How well do first-principles methods describe Rb2Se5 (P212121)?

### Volume
| source | value | notes |
|---|---|---|
| expt. | 32.22 Å³/atom | diffraction |
| r2SCAN+rVV10 | 31.29 Å³/atom | calculated |
| DFT (PBE) | 35.81 Å³/atom | calculated |
| PET-OMat-S (machine-learned potential) | 36.44 Å³/atom | calculated |